Calculated properties

| formula | symmetry | case | theory | remark | result | lab value |
|---|---|---|---|---|---|---|
| ScYN2 | C2/m, #12 | (010) face, slab thickness = 5.0 Å | r2SCAN meta-GGA | - | electron affinity χ 2.79 eV | - |
| ZnCa2O3 | Cmc2_1, #36 | - | r2SCAN meta-GGA | - | ΔH_f -2.59 eV/atom | - |
| NiCo3Mn4 | I4/mmm, #139 | (100) face, slab thickness = 8.0 Å | r2SCAN+rVV10 | - | magnetic moment per atom 2.53 μB/atom | - |
| LiNbO3-type zinc metatitanate | - | molybdenum incorporated on the zinc sublattice (Mo_Zn), 1-in-8 replacement | vdW-DF2 | - | computed max. energy gap near E_F 1.904 eV; computed HOMO-LUMO gap 0.576 eV | undoped ZnTiO3 (R-3): band gap = 3.1 eV |
| AlGa2NiRu2Hf3 | Amm2, #38 | - | GGA-PBEsol | - | volume per atom 16.0 Å3/atom | - |
| PtSrPoO6 | P312, #149 | - | r2SCAN meta-GGA | - | computed max. energy gap near E_F 1.297 eV; computed HOMO-LUMO gap 1.297 eV | - |
| In3Pd2Hf3 | P-62m, #189 | - | r2SCAN meta-GGA | - | DOS within ~0.2 eV of E_F 0.611 states/eV per atom | - |
| In3GaP3As | Pm, #6 | - | GGA-PBEsol | doubtful: the gap is so narrow that the bands may be inverted | electron effective mass m* 0.03 mₑ | - |
| ZnIrMg6 | I4/mmm, #139 | - | SCAN | doubtful: it includes the strain energy of another functional's geometry | ΔH_f -0.20 eV/atom | - |
| Ga4InPN3Sb | Cm, #8 | - | r2SCAN meta-GGA | - | volumetric mass density 5.881 g/cm³; mean NN distance 2.103 angstrom; a-axis lattice constant 20.20 angstrom; b lattice parameter 3.273 angstrom; unit-cell parameter c 5.169 angstrom; conventional unit cell angle β 103.5 deg | - |
| β-lithium orthotantalate | - | ruthenium incorporated on the tantalum sublattice (Ru_Ta), 1-in-4 replacement | HSE06 hybrid DFT | doubtful: differences from other cells or methods may come from unequal k-meshes, smearings or other settings | largest atomic spin magnetic moment 1.734 Bohr magnetons | - |
| cubic perovskite potassium tantalate | - | ruthenium incorporated on the tantalum sublattice (Ru_Ta), 1-in-8 replacement | HSE12 | - | computed max. energy gap near E_F 2.469 eV; computed HOMO-LUMO gap 2.469 eV; net spin magnetisation per cell 3 Bohr magnetons; largest atomic spin magnetic moment 1.831 Bohr magnetons | undoped KTaO3 (perovskite, Pm-3m): band gap = 3.6 eV |
| Pt4CuSn | C2/m | (100) surface, 4.4 Å film | r2SCAN+D3(BJ) | - | electron work function 5.13 eV | - |
| Sn3Ag12Au | Amm2, #38 | neutral gold-on-silver antisite defect (Au_Ag) (site 1 of 7), pure-element reservoirs, 32-atom supercell | GGA-PBEsol | - | E_f -0.13 eV | - |
| VCo3 | Pm-3m | (111) surface, 4.0 Å film | r2SCAN meta-GGA | doubtful | E_surf 2.21 J m-2 | - |
| gadolinium oxytelluride | I4/mmm, #139 | - | EV93 | - | largest atomic spin magnetic moment 6.749 Bohr magnetons | - |
| AuFeSr2O6 | R-3, #148 | - | r2SCAN+rVV10 | not the ground state | largest atomic spin magnetic moment 3.813 Bohr magnetons | - |
| Mo3VSe7Te | Cm | I substituting for Se (site 3 of 5), 1 in 28 | r2SCAN+D3(BJ) | - | ΔE_sub 0.51 eV | - |
| cadmium gallate | P-42m, #111 | - | MS-B86bl | - | computed max. energy gap near E_F 1.812 eV; computed HOMO-LUMO gap 1.812 eV | CdGa2O4 (Fd-3m): band gap = 3.5 eV (powder, diffuse reflectance) |
| Ni5Pd2Co2 | - | (100) film, roughly 10 angstroms thick, using the ordered phase's crystallographic axes, outermost cobalt atoms replaced by manganese | GGA-PBEsol | - | mean NN distance 2.447 angstrom; distance between the outermost atomic planes 9.808 angstrom; substituent–host nearest-neighbor distance in the film 2.457 angstrom | - |
| Zn8LaCa3 | P3, #143 | neutral vacant zinc site (Va_Zn) (site 1 of 4), periodic cell with 36 atoms | r2SCAN+SOC | - | DOS within ~0.4 eV of E_F 0.485 states/eV per atom | - |
| Cd5SeS2Te2 | Cm, #8 | - | SevenNet-l3i5+D3(BJ) (machine-learned potential) | - | volume per atom 29.3 Å3/atom | - |
| GaIn2Al3N2As4 | Cm, #8 | - | TASK | - | DOS within ~0.4 eV of E_F 0.102 states/eV per atom | - |
| Zn5TiHf4 | P4/mmm, #123 | - | r2SCAN+SOC | doubtful: it includes the strain energy of another functional's geometry | ΔH_f -0.23 eV/atom | - |